{"compound": "cubic EuOs₄Sb₁₂", "space_group": "Im3̄", "method": "r2SCAN+rVV10, corrected for spin-orbit coupling", "formation energy [eV/atom]": -0.2}
{"compound": "tetragonal YB₄ (yttrium tetraboride)", "space_group": "P4/mbm", "method": "vdW-DF2", "formation energy [eV/atom]": -0.6, "experiment": "formation enthalpy = -261.7 kJ/mol, or -0.5425 eV/atom (UB4 type, 298 K, reaction calorimetry with Pt)"}
{"compound": "Tl2TeI6", "space_group": "P21/c", "method": "HSE06, corrected for spin-orbit coupling", "formation energy [eV/atom]": -0.4}
{"compound": "Tl-2212 (TBCCO-2212)", "method": "vdW-DF-cx", "formation energy [eV/atom]": -1.6}
{"compound": "orthorhombic LaTe₃ (lanthanum tritelluride)", "space_group": "Cmcm", "method": "DFT-PBEsol", "formation energy [eV/atom]": -1.1}
{"compound": "cubic perovskite rubidium cobalt trifluoride", "method": "HSEsol", "formation energy [eV/atom]": -2.7}
{"compound": "C15 HfV2", "space_group": "Fd-3m", "method": "HSE06, corrected for spin-orbit coupling", "formation energy [eV/atom]": -0.1}
{"compound": "hexagonal LiIO₃ (lithium iodate)", "space_group": "P6₃", "method": "DFT-PBE", "formation energy [eV/atom]": -0.9, "experiment": "formation enthalpy = -503 kJ/mol (298 K)"}
{"compound": "Ca2Ge", "space_group": "Pnma", "method": "BLYP", "formation energy [eV/atom]": -0.7}
{"compound": "LaV2Al20", "space_group": "Fd-3m", "method": "vdW-DF-cx", "formation energy [eV/atom]": -0.2}
{"compound": "trigonal Rb₂ZrF₆ (rubidium hexafluorozirconate)", "space_group": "P3̄m1", "method": "BLYP", "formation energy [eV/atom]": -3.5}
{"compound": "tetragonal Zr₂Co", "space_group": "I4/mcm", "method": "optB88-vdW", "formation energy [eV/atom]": -0.3, "experiment": "formation enthalpy = -79.3 kJ/mol (by direct synthesis calorimetry)"}
{"compound": "NaSc(SeO3)2", "space_group": "Pnma", "method": "HSE06+D3", "formation energy [eV/atom]": -1.8}
{"compound": "stannite copper cadmium tin selenide", "space_group": "I4̄2m", "method": "DFT-PBEsol", "formation energy [eV/atom]": -0.3}
{"compound": "cubic Au₂HfAl", "space_group": "Fm3̄m", "method": "vdW-DF3-opt2", "formation energy [eV/atom]": -0.5}
{"compound": "trigonal Mn₄Nb₂O₉", "space_group": "P3̄c1", "method": "revPBE+D3", "remark": "D3 may have made this false", "formation energy [eV/atom]": -2.0}